1. Hg₂ZnS₃ (#9): PBE0 calculated minimum direct band gap 1.802 eV
2. GaInNa₂S₄ (#82): HSE06 calculated minimum direct band gap 3.366 eV
3. Rb2AgRhH6 (P-3m1): HSE06 calculated minimum direct band gap 3.395 eV
4. MgTa₂O₆ (magnesium tantalate) (#136), +0.8% uniaxial strain along [110]: HSE06 calculated minimum direct band gap 4.463 eV, strain energy Es 0.835 meV per atom, σ (uniaxial, tension positive) 2.920 GPa; vs lab value: unstrained MgTa2O6 (P42/mnm): band gap = 4.28 eV (absorption edge in optical transmission)
5. SnSrSe₂ (#8): r²SCAN0 calculated minimum direct band gap 1.610 eV
6. KScTe₂ (#164), on the lattice of ScAgTe2: HSE06 calculated minimum direct band gap 1.808 eV
7. Pb4STe3 (C2/m): HSE06 calculated minimum direct band gap 1.122 eV
8. Na2SrSiO4 (I-42m): r2SCAN calculated minimum direct band gap 5.149 eV